DFT results

- bismuth telluride chloride in P63mc, no. 186, 2D sheet, 1-layer: PBE+D3(BJ) hole mass (harmonic mean over directions) 0.441 m_e
- KNaPdH4 in I-4m2: DFT-PBEsol (remark: doubtful) hole mass (harmonic mean over directions) 2.942 m_e
- SnSi2GeO8 in P-1: mBJ hole mass (harmonic mean over directions) 1.628 m_e
- ordered SnS1.4Se0.6 in Cm, no. 8, 2D sheet, 1-layer: PBE+D3(BJ) hole mass (harmonic mean over directions) 0.385 m_e
- H2CrO2 in Cmc21, no. 36, 2D sheet, 2-layer-thick film: r2SCAN+rVV10 (remark: not the ground state; doubtful) hole mass (harmonic mean over directions) 1.878 m_e
- Bi2Sb4Se3Te6 in C2/m, sheet, 1 layer: PBE+D3(BJ) hole mass (harmonic mean over directions) 0.468 m_e
- In2GaAl2N5 in Cm, no. 8: r2SCAN+rVV10 hole mass (harmonic mean over directions) 0.935 m_e
- K2MgZnF6 in Fm-3m, no. 225: DFT (LDA) (remark: doubtful) hole mass (harmonic mean over directions) 3.494 m_e
- SnGe7Se5S3 in Pm, no. 6: rev-vdW-DF2 hole mass (harmonic mean over directions) 0.383 m_e
- Sn2GeSiO8 in C2, no. 5: LAK (remark: doubtful) hole mass (harmonic mean over directions) 4.629 m_e
- Mg4OF6 in P42/nmc: DFT-PBEsol (remark: doubtful) hole mass (harmonic mean over directions) 6.022 m_e
- K2AlInTe4 in I-42m: DFT-PBEsol hole mass (harmonic mean over directions) 0.595 m_e, shear modulus (Hill average) 12.28 GPa, Young's modulus (Hill average) 30.57 GPa, highest zone-centre vibration of the computed cell 296.6 cm⁻¹, energy of mixing from KAlTe2 and KInTe2 in the I4/mcm structure 2.678 meV/atom, Poisson's ratio (Hill average) 0.245
- SnGe3Si8 in P1, no. 1: DFT-PBE hole mass (harmonic mean over directions) 0.169 m_e
- alpha-PtO2 in P-3m1: PBE+D3(BJ) hole mass (harmonic mean over directions) 2.704 m_e
- SnSSe in C2/m, sheet, 2 layers: GLLB-SC hole mass (harmonic mean over directions) 0.608 m_e
- Ga4B2Sb5P in P1, no. 1: PBE+D3 (remark: doubtful: the gap is so narrow that the bands may be inverted) hole mass (harmonic mean over directions) 0.120 m_e
- Cd3F2Br3Cl in Fmm2: PBEsol+D3(BJ) (remark: doubtful: it relaxed to a cell whose proportions differ from the given one's by over 8%) hole mass (harmonic mean over directions) 1.832 m_e, highest zone-centre vibration of the computed cell 475.5 cm⁻¹, energy of mixing from Cd3F2Br4 and Cd3F2Cl4 in the I4/mmm structure -6.704 meV/atom
- SnZn3O4 in Cm: DFT-r2SCAN hole mass (harmonic mean over directions) 2.986 m_e
- Na4B2O5 in C2/c, no. 15: DFT (LDA) (remark: doubtful) hole mass (harmonic mean over directions) 6.957 m_e
- Cd4Hg2SeS5 in P3m1: DFT-PBEsol (remark: doubtful: the gap is so narrow that the bands may be inverted) hole mass (harmonic mean over directions) 0.095 m_e
- Mg2CdZnO4 in Amm2, no. 38: PBE+D3 hole mass (harmonic mean over directions) 2.456 m_e
- ordered ZnS0.8Te0.2 in I-4m2, no. 119: DFT-r2SCAN hole mass (harmonic mean over directions) 0.477 m_e
- 2H-WTe2 in P63/mmc: rev-vdW-DF2 (remark: doubtful) hole mass (harmonic mean over directions) 0.479 m_e
- FeOCl-type hafnium chloronitride: PBE+D3(BJ) (remark: doubtful) hole mass (harmonic mean over directions) 0.543 m_e
- Sc2TaNbN4O2 in Amm2, no. 38: r2SCAN+rVV10 hole mass (harmonic mean over directions) 0.596 m_e
- Se2SiO6 in P21/c, no. 14: DFT (LDA) hole mass (harmonic mean over directions) 2.661 m_e, shear modulus (Hill average) 36.73 GPa, Young's modulus (Hill average) 88.91 GPa, Poisson's ratio (Hill average) 0.210, longitudinal speed of sound in a polycrystal 4.870 km/s
- Al3In3WO12 in R3, no. 146: TPSS hole mass (harmonic mean over directions) 6.785 m_e
- Ba3TiMoO8 in R3m, no. 160: DFT-PBE (remark: doubtful) hole mass (harmonic mean over directions) 5.844 m_e
- YLu3O3S3 in Pm, no. 6: DFT-PBEsol (remark: doubtful) hole mass (harmonic mean over directions) 0.907 m_e
- LaLuAl2O6 in I-42m, no. 121: DFT-r2SCAN hole mass (harmonic mean over directions) 1.137 m_e
- CdGa2S4 in Ama2: r2SCAN+D3(BJ) hole mass (harmonic mean over directions) 0.609 m_e [measured: CdGa2S4 (I-4): hole mass = 0.59 m_e (single crystal, 10 K, analysis of measured exciton spectra)]
- AlInO3 in R3c: mBJ hole mass (harmonic mean over directions) 3.106 m_e